{"formula": "α-lithium iodate", "xc": "GGA-PBEsol", "volume [Å³ per atom]": 12.8, "observed": "volume 13.44 Å³/atom (diffraction)"}
{"formula": "delta′-NbN", "sg": "P63/mmc", "xc": "GGA-PBE", "lowest optical phonon at the zone centre (negative if imaginary) [cm⁻¹]": 169.7}
{"formula": "boron nitride", "case": "atomically thin sheet, uniaxially strained by +1.2% along a shortest lattice vector", "xc": "LDA", "remark": "without LO-TO splitting", "highest zone-center phonon frequency [cm⁻¹]": 1375}
{"formula": "Mn3Fe3Sn2", "sg": "P-6m2", "xc": "vdW-DF-C09", "volume [Å³ per atom]": 13.3}
{"formula": "titanium dioxide", "sg": "#181", "xc": "Buckingham (force field)", "volume [Å³ per atom]": 21.4, "observed": "TiO2 (P42/mnm): volume 10.39 Å³/atom (diffraction)"}
{"formula": "TiTa", "sg": "Cmmm", "case": "-2.4% uniaxial strain along [100]", "xc": "rSCAN", "density of states within about 0.2 eV of the Fermi level [states/eV per atom]": 1.643, "mean Fermi velocity [10⁵ m/s]": 3.653}
{"formula": "ordered Sn0.875Si0.125", "sg": "#156", "case": "under biaxial strain of -0.75% in the (10-10) plane", "xc": "r2SCAN+D3(BJ)-ATM", "volume [Å³ per atom]": 32.5}
{"formula": "Mn2InB2", "sg": "#65", "xc": "GGA-PBE", "density of states within about 0.2 eV of the Fermi level [states/eV per atom]": 0.687}
{"formula": "Eu2Pd5AlSi4", "sg": "#47", "xc": "PBE+U", "lattice constant a [Å]": 4.153, "lattice constant b [Å]": 5.274, "lattice constant c [Å]": 9.705}
{"formula": "ordered Mg0.25Cd0.25Zn0.5O", "sg": "#6", "xc": "LDA", "lattice constant a [Å]": 5.290, "lattice constant b [Å]": 3.273, "lattice constant c [Å]": 11.49, "density [g/cm³]": 5.534, "mean distance to the nearest neighbour [Å]": 1.970, "β of the conventional cell [°]": 90.49}
{"formula": "ordered In0.5Al0.5As0.5Sb0.5", "sg": "#160", "xc": "GGA-PBE", "remark": "without LO-TO splitting", "highest zone-center phonon frequency [cm⁻¹]": 331}
{"formula": "SrCuNiAs2", "sg": "#119", "xc": "SevenNet-0 (machine-learned potential)", "remark": "without LO-TO splitting", "highest zone-center phonon frequency [cm⁻¹]": 163}